Calculated properties

When Sr2ZrSnO6 (space group Fm-3m) is calculated with DFT (PBEsol), the calculated minimum vertical band gap is 4.211 eV.

We ran DFT-LDA on Sn3GeSi2N8 (space group Pm) (+1.5% biaxial strain in the (001) plane) and found that its calculated minimum vertical band gap is 1.188 eV.

We ran PBE+D3(BJ) on Al4PAs3 (space group Pmm2) (+3% biaxial strain in the (001) plane, other dimensions held) and found that its calculated minimum vertical band gap is 1.381 eV.

In the lab, ScNbO4 (monoclinic wolframite-type, P2/c) shows a band gap of 4.8 eV (powder, UV-vis diffuse reflectance). We ran HSE06+D3(BJ) on scandium niobate (space group P-4m2) and found that its calculated minimum vertical band gap is 3.590 eV.